We ran rMS-RPBEl on TaPt (Cmcm, orthorhombic) and found that its formation energy is -0.61 eV per atom.
We ran r2SCAN+D4 on KBaSb (F4̄3m, cubic) and found that its formation energy is -0.96 eV per atom.
We ran DFT-PBEsol on Sr₂Rh₃Sn (R3̄m, rhombohedral) and found that its resistivity times mean free path, ρλ (in the basal plane) is 18.86 10⁻¹⁶ Ω m², its resistivity times mean free path, ρλ (along c) is 12.14 10⁻¹⁶ Ω m², its Poisson's ratio (Hill average) is 0.312, its longitudinal speed of sound in a polycrystal is 4.444 km/s, its transverse speed of sound in a polycrystal is 2.325 km/s and its elastic Debye temperature is 285.2 K.
When 2H-Ge is calculated with DFT-HSE06, the calculated band gap is 0.45 eV.
When CoBiSe (Pmn2₁, orthorhombic) (fixed CoBiTe cell) is calculated with PBEsol+DMFT, the largest lasting moment of a d shell in the paramagnet is 0.394 μB, the largest instantaneous moment of a d shell is 1.476 μB and the mass enhancement of the quasiparticles is 1.727.
When Ba₂SrLa₃Ca₆ (I4mm, tetragonal) (under biaxial strain of +3% in the (110) plane) is calculated with vdW-DF3-opt1, the density of states within about 0.4 eV of the Fermi level is 1.492 states/eV per atom, the energy relative to the unstrained cell is 5.063 meV/atom and the mean in-plane stress, positive in tension is 0.682 GPa.
We ran MACE-MPA-0 (machine-learned potential) on BaNi₃Li₂ (P6/mmm, hexagonal) and found that its elastic constant C44 is 15.95 GPa, its Poisson's ratio (Hill average) is 0.326, its longitudinal speed of sound in a polycrystal is 4.021 km/s, its transverse speed of sound in a polycrystal is 2.045 km/s and its elastic Debye temperature is 266.6 K.
When Zn5Ga2S8 (I-4m2) is calculated with PET-OMat-S (machine-learned potential) (remark: without LO-TO splitting), the highest zone-center phonon frequency is 353 cm⁻¹.
When inverse perovskite Sr₃SnO (-0.8% uniaxial deformation along [001]) is calculated with DFT-PBEsol, the volume is 26.3 Å³ per atom.
We ran SevenNet-0 (machine-learned potential) on Ti2NbCu (Fm-3m) and found that its lowest optical phonon at the zone centre (negative if imaginary) is 114.6 cm⁻¹.
When PtNiCu₂ (I4̄m2, tetragonal) is calculated with DFT-HSE06 (remark: doubtful), the mean Fermi velocity is 3.324 10⁵ m/s.
When ordered InP₀.₈As₀.₂ (I4̄m2, tetragonal) is calculated with DFT-PBEsol, the elastic constant C13 is 50.97 GPa, the elastic constant C33 is 91.02 GPa, the elastic constant C44 is 41.18 GPa, the Poisson's ratio (Hill average) is 0.292, the Vickers hardness (empirical estimate) is 4.687 GPa and the longitudinal speed of sound in a polycrystal is 4.623 km/s.
We ran SG4 on Y₃AlO (Pm3̄m, cubic) and found that its density of states within about 0.2 eV of the Fermi level is 0.561 states/eV per atom, its shear modulus (Hill average) is 56.12 GPa, its Young's modulus (Hill average) is 139.4 GPa, its elastic constant C11 is 167.2 GPa, its elastic constant C12 is 51.72 GPa and its elastic constant C44 is 55.07 GPa.
When TaTiSiC3 (P3m1) is calculated with DFT-HSE06, the elastic constant C33 is 379.4 GPa, the elastic constant C44 is 37.55 GPa, the Poisson's ratio (Hill average) is 0.341, the longitudinal speed of sound in a polycrystal is 6.794 km/s, the transverse speed of sound in a polycrystal is 3.341 km/s and the elastic Debye temperature is 481.4 K.
When HfTi₃Mo₂Pt₂ (I4mm, tetragonal) (under biaxial strain of -1.2% in the (110) plane) is calculated with DFT-r2SCAN, the strain normal to the (110) plane is 1.296 %.
We ran DFT (LDA) on TiAs₂O₆H₂ (P3̄, trigonal) and found that its hole mass (harmonic mean over directions) is 0.988 m_e.
Measurements on InS (Pnnm) find a volume of 23.29 Å³/atom (diffraction). When InS (Cmcm, orthorhombic) is calculated with DFT-r2SCAN, the volume is 22.5 Å³ per atom.
When Mg₂C₃ (C2/m, monoclinic) is calculated with DD-RSH-CAM, the calculated band gap is 2.71 eV.
When Cu2SnS3 (Imm2) (at 3 GPa) is calculated with DFT-HSE06, the lowest optical phonon at the zone centre (negative if imaginary) is 61.86 cm⁻¹.
We ran DFT-r2SCAN on Ca₂MgO₃ (Immm, orthorhombic) and found that its longest distance from O to its first shell of neighbours is 2.414 Å.
As measured, CsNbO3 (P21/c) has a volume of 18.67 Å³/atom (diffraction). When CsNbO₃ (R3m, rhombohedral) is calculated with DFT-PBEsol, the volume is 14.8 Å³ per atom.
We ran DFT-PBEsol on La4Ru4Si3Ge (I4mm) and found that its density of states within about 0.4 eV of the Fermi level is 0.694 states/eV per atom.
We ran PET-OMAD-S (machine-learned potential) on Ag2LiAsSe4 (I-4) and found that its formation energy is -0.24 eV per atom.
We ran PBEsol+D3(BJ) on MgZnCd₂Te₃Se (Cm, monoclinic) and found that its hole mass (harmonic mean over directions) is 0.215 m_e.
When AuAgBr₆ (R3̄, rhombohedral) is calculated with DFT-HSE06, the formation energy is -0.09 eV per atom.
When NiAuAg2 (R3m) is calculated with PET-OMat-S (machine-learned potential), the volume is 16.1 Å³ per atom.
We ran DFT-r2SCAN on Ta₅NbN₆ (P6̄2m, hexagonal) and found that its volume is 10.6 Å³ per atom.
When Ni₃Ga (Pm3̄m, cubic) is calculated with MACE-MPA-0 (machine-learned potential), the volume is 11.5 Å³ per atom.
We ran PET-OMat-S (machine-learned potential) on BaAsH (P2₁/m, monoclinic) and found that its formation energy is -0.72 eV per atom.
We ran rev-vdW-DF2 on CaZrB₄ (P6/mmm, hexagonal) and found that its volume is 11.2 Å³ per atom.
When LaGe₂ (I4₁/amd, tetragonal) (fixed LaSi₂ cell) is calculated with DFT-HSE06, the lowest optical phonon at the zone centre (negative if imaginary) is 67.10 cm⁻¹.
Measurements on unstrained Mn3Si (Heusler type, Fm-3m) find an ordered moment of 2 μB (for Mn, Mn I site, approximate). We ran MS-PBEl on Mn3Si (Pm-3m) (on the lattice of Mn3Ge) and found that its density of states within about 0.2 eV of the Fermi level is 0.860 states/eV per atom, its mean Fermi velocity is 1.564 10⁵ m/s, its spin polarisation near the Fermi level is -75.27 % and its largest spin moment on one atom is 2.323 μB.